DFT results

- Y3Ir (space group Cmcm): r2SCAN meta-GGA calculated bandgap 0.0 eV; vs observed: Y3Ir (Pnma): band gap 0 eV (metallic, no gap)
- Mo2SSe2Te (space group P3m1, no. 156): r2SCAN+rVV10 unscreened plasma frequency 0.55 eV, root-mean-square Fermi velocity 1.91 ×10⁵ m/s, ρλ 332 ×10⁻¹⁶ Ω m², min. plasma freq. 0.00 eV, largest intraband plasma frequency 0.68 eV, ρ_0λ along the best axis 221 ×10⁻¹⁶ Ω m²
- AgBi2Ti6 (space group P-62m, no. 189): r2SCAN meta-GGA N(E_F) including spin-orbit coupling 0.76 per eV per atom
- CaPd3 (space group Pm-3m, no. 221): r2SCAN meta-GGA V_zz at the Ca nucleus 0.00 ×10²¹ V/m², V_zz at the Pd nucleus -8.65 ×10²¹ V/m², Pd-site field-gradient asymmetry parameter 0.00, magnitude of the Pd quadrupole coupling constant 138 MHz, highest Pd NQR frequency 41.4 MHz
- Ag2Cl8MnRb (space group P-1, no. 2): HSE06 hybrid DFT calculated bandgap 1.4 eV
- CaPdRuSi2 (space group I-4m2, no. 119): r2SCAN meta-GGA mean Bader effective charge Q_B of Ca 1.41 e, mean Bader effective charge Q_B of Ru -0.88 e, mean Bader effective charge Q_B of Pd -0.90 e, mean Bader effective charge Q_B of Si 0.18 e
- AuHfPtRh (space group I-4m2, no. 119): r2SCAN meta-GGA spectral position of the reflectivity minimum 560 nm, minimum reflectance of the dip 46 %
- IrNiRh (space group I4mm, no. 107): r2SCAN meta-GGA occupation n_3d per Ni atom 8.7, occupied Ni 3d band centre relative to E_F -1.97 eV, occupation n_4d per Rh atom 8.2, occupied Rh 4d band centre relative to E_F -3.19 eV, occupation n_5d per Ir atom 7.9, occupied Ir 5d band centre relative to E_F -3.82 eV